Calculated properties

At the r²SCAN level, the V₂WRh(110) surface [P4/mmm] (8.6 Å slab) shows a surface energy σ of 2.7 J/m2.
According to r²SCAN, the CdSnBi₂(110) surface [I-42d] (9.5 Å slab) has a surface energy σ of 0.3 J/m2.
At the HSE06 level, a neutral Pb vacancy in La2PbSnO6 [R3] (40-atom cell, from the pure elements) (remark: doubtful: it includes the strain energy of another functional's geometry) shows a defect formation energy of 2.4 eV.
At the r²SCAN level, BaSrCa₂Cu₂N₂ [Amm2] shows a shear modulus (VRH average) of 26.91 GPa, a Hill-averaged Young's modulus of 67.43 GPa, an energy of mixing ΔE_mix (reference states: SrCaCuN and BaCaCuN, both in space group Cmcm) of 3.060 meV/atom, a Poisson's ratio from the Hill-averaged bulk and shear moduli of 0.253, a polycrystalline longitudinal sound velocity of 4.375 km/s and a polycrystalline shear wave velocity of 2.516 km/s.
According to HSE06, the VGaO₃(010) surface [Cmcm] (12.1 Å slab) (remark: not the ground state) has a surface energy σ of 0.8 J/m2.
According to PBEsol, D019 MoCo₃ has a V/N of 11 A^3/atom. When it is measured, the volume is 11.69 Å³/atom (diffraction).
According to PBEsol, the (010) surface of VCr [Cmmm] (4.1 Å film) has a surface energy σ of 3.1 J/m2.
At the r2SCAN+SOC level, Pb on the Si site (Pb_Si) in SrAuSi [P-6m2] (on 1 of 8 sublattice sites) shows an electronic DOS in a window of about ±0.4 eV centered on the Fermi energy of 0.473 states/eV per atom.
According to HSE06, Na₂AgAsS₄ [Pmn2₁] has a lowest photon energy hν with α ≥ 10 μm⁻¹ of 3.175 eV, an optical reflectivity at a wavelength of 589 nm of 14.93 %, a refractive index at a wavelength of 589 nm of 2.260, a refractive index at a wavelength of 193 nm of 2.041 and an Im(ñ) at 193 nm of 1.058.
According to PBEsol, Ge substituting for As (site 4 of 6) in InAl4BAs6 [P3m1] (1 in 24) (remark: doubtful: the moment doesn't fit the electron count, so bands are partly filled on this k-mesh) has a net spin magnetic moment per cell of 0.586 Bohr magnetons and a maximum local spin moment of 0.034 Bohr magnetons.
At the optB88-vdW level, the CaTiN₂(100) surface [Pmmn] (9.0 Å slab) shows an EA of 2.6 eV.
According to r²SCAN, the (001) surface of Mg5Rh6Cu [Immm] (19.4 Å film) has a workfunction of 4.3 eV.
At the r2SCAN+SOC level, HfMoSi [P-62m] shows an electronic DOS in a window of about ±0.2 eV centered on the Fermi energy of 0.949 states/eV per atom.
At the r2SCAN+D3(BJ) level, the (100) surface of TiRh5 [Cmmm] (7.6 Å film) shows a workfunction of 4.7 eV.
According to r²SCAN, a neutral P-on-Pd antisite (P_Pd) in BaPd₄SnP₂ [P4/mmm] (32 atoms/cell) has an electronic DOS in a window of about ±0.4 eV centered on the Fermi energy of 0.486 states/eV per atom.
According to r²SCAN, S on the P site (S_P) (site 5 of 5) in Ga₅Al₃P₅As₃ [Pm] (on 1 of 10 sublattice sites) has a ΔE_sub of 0.3 eV.
At the r2SCAN+rVV10 level, a neutral Ca-on-W antisite (Ca_W) in Sr₂CaWN₄ [Pmn2₁] (32 atoms/cell) shows a net spin magnetic moment per cell of 4 Bohr magnetons and a maximum local spin moment of 0.852 Bohr magnetons.
According to r2SCAN+rVV10, TaFePd₁₄ [P4/mmm] has an electronic DOS in a window of about ±0.4 eV centered on the Fermi energy of 0.889 states/eV per atom, a spin polarization around the Fermi energy of -14.56 % and a maximum local spin moment of 3.605 Bohr magnetons.
At the r²SCAN level, the Ni₇Ge₂Si(100) surface [I4/mmm] (3.6 Å slab) shows an electronic DOS in a window of about ±0.2 eV centered on the Fermi energy of 0.928 states/eV per atom.
At the HSE06 level, In substituting for Ga (9-fold site) in SrAu6Ga4 [P-6m2] (1 in 12) shows a ΔE_sub of 0.1 eV.
At the HSE12s level, the RuCo₂Ni₂Al₅(110) surface [P4mm] (8.2 Å slab) shows an electronic DOS in a window of about ±0.2 eV centered on the Fermi energy of 0.220 states/eV per atom, a spin polarization around the Fermi energy of 3.16 % and a maximum local spin moment of 1.873 Bohr magnetons.
According to r²SCAN, the YZrPSe(11-20) surface [R3m] (5.7 Å slab) has a surface energy σ of 1.3 J/m2.
According to PBEsol, Ti on the Cr site (Ti_Cr) in CrPd₉Ag₂ [P4/mmm] (on 1 of 4 sublattice sites) (remark: not the ground state) has a ΔE_sub of -2.8 eV.
According to PBEsol, Yb₂PdIr₃ [R-3m] (remark: doubtful: two programs disagree under PBEsol) has a V/N of 18 A^3/atom.
According to r2SCAN+rVV10, Li on the Ni site (Li_Ni) in Zr₄FeNi [I422] (on 1 of 4 sublattice sites) has an electronic DOS in a window of about ±0.4 eV centered on the Fermi energy of 1.097 states/eV per atom.
At the r²SCAN level, AgTaO₃ [Pm-3m] shows a V/N of 12 A^3/atom. As measured, AgTaO3 (R3c) has a volume of 12.10 Å³/atom (diffraction).
According to PBEsol, the YZrP₂(11-20) surface [R-3m] (13.3 Å slab) has a workfunction of 3.7 eV.
According to B3LYP, BaInVF6 [P3m1] has a calculated max. energy gap near E_F of 3.471 eV, a calculated energy gap between occupied and unoccupied states of 3.471 eV and a maximum local spin moment of 1.642 Bohr magnetons.
According to r2SCAN+D3(BJ)-ATM+SOC, WMoS₂Se₂ [P2/m] (remark: doubtful: it includes the strain energy of another functional's geometry) has a ΔE_f of -0.8 eV/atom.
At the PBEsol+DMFT level, Sr2NiO4 [I4/mmm] shows a largest long-lived d-shell local moment in the paramagnetic state of 0.071 Bohr magnetons, a max. d-shell μ_inst of 1.194 Bohr magnetons and a quasiparticle mass renormalization of 1.055.
According to mTASK, Sb on the P site (Sb_P) in HfZrAsP [P6₃mc] (on 1 of 8 sublattice sites) has an electronic DOS in a window of about ±0.4 eV centered on the Fermi energy of 0.256 states/eV per atom.
According to r²SCAN, InGa₃V₄O₁₆ [C2] has a calculated VBM–CBM gap of 1.9 eV.